Simulation summary

PBEsol predicts that MnS [R-3m] (+1.5% biaxial strain in the (10-10) plane) has an atomic volume of 16 Å^3/atom. In the lab, unstrained MnS (F-43m) shows a volume of 21.95 Å³/atom (diffraction).
PBE predicts that Hf2NbTiO8 [P-42m] has a maximum local spin moment of 0.718 μB.
r2SCAN predicts that GaAlPSb [Pmm2] (remark: without LO-TO splitting) has a highest phonon wavenumber at q = 0 (without LO–TO splitting) of 398 1/cm.
Stillinger-Weber (force field) gives Cd3SeTe2 [P3m1] an atomic volume of 32 Å^3/atom.
PBEsol gives YLuO3 [P-3m1] (+0.5% biaxial strain in the (0001) plane) an atomic volume of 13 Å^3/atom.
r2SCAN gives RbBr [Fm-3m] (on the lattice of KBr) a hole eff. mass (directional harmonic avg.) of 1.220 m₀.
PBE+D3 predicts that Se [P3121] has an atomic volume of 26 Å^3/atom. Measurements on Se (P3121) find a volume of 26.10 Å³/atom (diffraction).
PBE+D3(BJ) gives CoCuSb6 [Pmn21] (+3% uniaxial strain along [010]) a D(E) averaged from about 0.4 eV below to about 0.4 eV above EF of 0.510 states/eV per atom, a strain energy of 2.843 meV/atom and a uniaxial normal stress (compression negative) of 1.433 GPa.
PBEsol gives RuNiAl2 [P4/mmm] (+3% shear strain between [100] and [001]) (remark: without LO-TO splitting) a highest phonon wavenumber at q = 0 (without LO–TO splitting) of 388 1/cm.
PBEsol predicts that Ti4Nb4Si5Ge3 [Pm] (-0.75% uniaxial strain along [100]) has an atomic volume of 15 Å^3/atom.
SevenNet-l3i5 (machine-learned potential) predicts that NbHf3O8 [C222] has a lowest Γ-point phonon frequency excluding acoustic modes (imaginary reported as negative) of 85.16 1/cm.
GLLB-SC gives GaAlN2 [P3m1] (+6.75% shear strain between [11-20] and [1-100]) a theoretical Eg^dir of 4.415 eV.